- tetragonal HgTe (P42/mnm, #136): MS0 V/N 36.2 Å^3/atom; vs lab value: HgTe (F-43m): volume = 33.50 Å³/atom (diffraction)
- BaInSnH (P3m1): PET-OMAD-S (machine-learned potential) V/N 25.6 Å^3/atom
- monoclinic Hg2Ge2P3Bi (C2, #5): DFT-r2SCAN V/N 25.1 Å^3/atom
- Cu2GeSe3 (Cc): DFT-r2SCAN (remark: without LO-TO splitting) highest-frequency Γ mode without LO–TO splitting 273 cm-1